First-principles data

Q: What does GGA-PBEsol give for monoclinic NiCoGeSi (P21/m, monoclinic) (ε_biax = -4.5% in the (001) plane)?
A: The volume is 11.8 Å³/atom.

Q: What does CHGNet 0.3.0 (machine-learned potential) give for SnGeO4 (Cmmm) (-1% biaxial strain in the (001) plane)?
A: The volume is 11.0 Å³/atom.

Task: estimate the Stillinger-Weber (force field) result for hexagonal GaN (at 12 GPa).
Answer: volume 10.9 Å³/atom
In experiments on GaN (P63mc) at ambient pressure, the volume is 11.52 Å³/atom (diffraction).

Q: What does r²SCAN give for trigonal Zn2CdTe3 (P3m1, trigonal) (+2% strain applied along the [1-100] axis)?
A: The volume is 31.0 Å³/atom.

Task: estimate the r²SCAN result for monoclinic Y2GeSiO7 (Cm, monoclinic) (+3% strain applied along the [001] axis).
Answer: volume 13.7 Å³/atom

Q: What does PET-OMat-S (machine-learned potential) give for monoclinic Ga2Sb2PAs3 (Cm, monoclinic)?
A: The volume is 25.3 Å³/atom.

Task: estimate the PET-OMAD-S (machine-learned potential) result for rhombohedral Ag2Au5 (R-3m, rhombohedral).
Answer: volume 16.8 Å³/atom

Task: estimate the PBE+D3(BJ) result for tetragonal SnMgO2 (P4/nmm, tetragonal).
Answer: volume 14.5 Å³/atom

Q: What does GGA-PBEsol give for tetragonal In4Cu3 (I4/mmm, tetragonal) (ε_biax = +1.5% in the (100) plane)?
A: The volume is 19.0 Å³/atom.

Task: estimate the MACE-MPA-0 (machine-learned potential) result for Rb4FeSbCl12 (P4/mmm) (-3% biaxial strain in the (001) plane).
Answer: volume 30.2 Å³/atom

Q: What does GGA-PBEsol give for orthorhombic NbZrTi2Ge2Si6 (C222, orthorhombic) (ε_biax = -1.6% in the (010) plane)?
A: The volume is 14.6 Å³/atom.

Q: What does PBE+U give for KEuSb3 (Fddd)?
A: The volume is 34.7 Å³/atom.

Task: estimate the PBE+D3 result for orthorhombic SnSiO4 (Cmmm, orthorhombic) (+1% strain applied along the [100] axis).
Answer: volume 10.4 Å³/atom

Q: What does r²SCAN+D3(BJ)+SOC give for cubic Sn3N4 (I-43d, cubic)?
A: The volume is 14.6 Å³/atom.

Task: estimate the SevenNet-0 (machine-learned potential) result for NaLaTi2O6 (Amm2).
Answer: volume 12.0 Å³/atom

Task: estimate the PW91 result for antifluorite PbMg2.
Answer: volume 27.3 Å³/atom
As measured, it has a volume of 26.62 Å³/atom (diffraction).